DFT results

[SevenNet-l3i5 (machine-learned potential)] Zn6GaAl3O12 [Cm] (remark: without LO-TO splitting): highest-frequency Γ mode without LO–TO splitting = 735 cm^-1
[vdW-DF] tetragonal C2 Hf1 Nb1 [P4/mmm, #123] (remark: without LO-TO splitting): highest-frequency Γ mode without LO–TO splitting = 602 cm^-1
[LDA] trigonal Al1 As3 In2 [P3m1, #156] (remark: without LO-TO splitting): highest-frequency Γ mode without LO–TO splitting = 355 cm^-1
[GGA-PBEsol] tetragonal Al1 Th2 [I4/mcm, #140] (remark: without LO-TO splitting): highest-frequency Γ mode without LO–TO splitting = 277 cm^-1
[LDA] trigonal S4 Sn1 Zr1 [P3̄m1, #164] (remark: without LO-TO splitting): highest-frequency Γ mode without LO–TO splitting = 360 cm^-1
[MACE-MPA-0 (machine-learned potential)] tetragonal Ba1 Fe2 O6 Zr1 [P4/mmm, #123] (remark: without LO-TO splitting): highest-frequency Γ mode without LO–TO splitting = 617 cm^-1
[PET-OMat-S (machine-learned potential)] monoclinic Co1 Pt2 Ru1 Si4 [Pm, #6] (remark: without LO-TO splitting): highest-frequency Γ mode without LO–TO splitting = 459 cm^-1
[PET-OMAD-S (machine-learned potential)] wurtzite SiC, under uniaxial strain of -1% in the [0001] direction (remark: without LO-TO splitting): highest-frequency Γ mode without LO–TO splitting = 850 cm^-1; vs experimental value: unstrained SiC (3-layer polytype, F-43m): highest zone-centre phonon 795 cm⁻¹ (Raman)
[GGA-PBEsol] tetragonal Ba1 Hf1 S3 [P4mm, #99] (remark: without LO-TO splitting): highest-frequency Γ mode without LO–TO splitting = 346 cm^-1
[MACE-MPA-0 (machine-learned potential)] monoclinic Hf1 O6 Ru1 Sr2 [C2/m, #12] (remark: without LO-TO splitting): highest-frequency Γ mode without LO–TO splitting = 727 cm^-1
[GGA-PBE] InAlN2 [Pmc21], +0.8% biaxial strain in the (001) plane (remark: without LO-TO splitting): highest-frequency Γ mode without LO–TO splitting = 687 cm^-1
[vdW-DF-cx] rhombohedral Ca2 O1 [R3̄m, #166] (remark: without LO-TO splitting): highest-frequency Γ mode without LO–TO splitting = 285 cm^-1
[MS2] cubic Pb1 Si1 [F4̄3m, #216] (remark: without LO-TO splitting): highest-frequency Γ mode without LO–TO splitting = 296 cm^-1
[SevenNet-l3i5 (machine-learned potential)] rhombohedral Ca2 Mg1 O6 Zn3 [R3, #146] (remark: without LO-TO splitting): highest-frequency Γ mode without LO–TO splitting = 569 cm^-1
[GGA-PBEsol] cubic S1 Y1 [Fm3̄m, #225], at the lattice parameters of YSe (remark: without LO-TO splitting): highest-frequency Γ mode without LO–TO splitting = 232 cm^-1
[SevenNet-l3i5 (machine-learned potential)] paraelectric LiNbO3 [R-3c] (remark: without LO-TO splitting): highest-frequency Γ mode without LO–TO splitting = 834 cm^-1; vs experimental value: LiNbO3 (R-3): highest zone-centre phonon 738 cm⁻¹ (powder, Raman scattering)
[MACE-MPA-0 (machine-learned potential)] MnFe5Ni6 [P4/mmm] (remark: without LO-TO splitting): highest-frequency Γ mode without LO–TO splitting = 254 cm^-1
[SevenNet-0 (machine-learned potential)] tetragonal BaTiO₃ [P4mm, #99], (100)-plane biaxial strain: -1.5% (remark: without LO-TO splitting): highest-frequency Γ mode without LO–TO splitting = 577 cm^-1; vs experimental value: unstrained BaTiO3 (P4mm): highest zone-centre phonon 515 cm⁻¹ (single crystal, Raman)
[GGA-PBEsol] delta-WN, under uniaxial strain of -0.5% in the [11̄00] direction (remark: without LO-TO splitting): highest-frequency Γ mode without LO–TO splitting = 483 cm^-1
[GGA-PBE] orthorhombic Hf1 Nb1 O4 [Cmmm, #65], at the lattice parameters of NbTiO₄ (remark: without LO-TO splitting): highest-frequency Γ mode without LO–TO splitting = 845 cm^-1
[LDA] tetragonal Al2 As1 P1 [P4̄m2, #115], [100]–[001] shear strain: +1.8% (remark: without LO-TO splitting): highest-frequency Γ mode without LO–TO splitting = 422 cm^-1
[GFN1-xTB (tight binding)] Ru, under biaxial strain of +2% in the (0001) plane, other dimensions fixed (remark: without LO-TO splitting): highest-frequency Γ mode without LO–TO splitting = 183 cm^-1
[MACE-MPA-0 (machine-learned potential)] rhombohedral Ca1 O3 Ti1 [R3m, #160] (remark: without LO-TO splitting): highest-frequency Γ mode without LO–TO splitting = 614 cm^-1
[PET-MAD-S 1.6+D3(BJ) (machine-learned potential)] orthorhombic Br1 Ca2 Cl5 Rb2 [Cmmm, #65] (remark: without LO-TO splitting): highest-frequency Γ mode without LO–TO splitting = 299 cm^-1
[GGA-PBEsol] rock-salt TaC [Fm-3m] (remark: without LO-TO splitting): highest-frequency Γ mode without LO–TO splitting = 561 cm^-1
[PBE+D3] trigonal Al3 As1 P1 Sb1 [P3m1, #156] (remark: without LO-TO splitting): highest-frequency Γ mode without LO–TO splitting = 426 cm^-1
[PET-OMat-S (machine-learned potential)] monoclinic Ge2 S1 Te1 [Pm, #6], (001)-plane biaxial strain: +1.6% (remark: without LO-TO splitting): highest-frequency Γ mode without LO–TO splitting = 262 cm^-1
[GGA-PBEsol] petedunnite (CaZnSi₂O₆) [C2/c, #15] (remark: without LO-TO splitting): highest-frequency Γ mode without LO–TO splitting = 1023 cm^-1
[SevenNet-l3i5 (machine-learned potential)] InFe3O6 [R3] (remark: without LO-TO splitting): highest-frequency Γ mode without LO–TO splitting = 628 cm^-1
[GGA-PBE] CuAlSSe [R3m] (remark: without LO-TO splitting): highest-frequency Γ mode without LO–TO splitting = 505 cm^-1
[PBE+D3(BJ)] trigonal Au1 Ga1 S2 [P3m1, #156] (remark: without LO-TO splitting): highest-frequency Γ mode without LO–TO splitting = 306 cm^-1
[GGA-PBE] orthorhombic As1 Cl1 Ga1 Li1 [I2₁2₁2₁, #24], at a pressure of 6 GPa (remark: without LO-TO splitting): highest-frequency Γ mode without LO–TO splitting = 442 cm^-1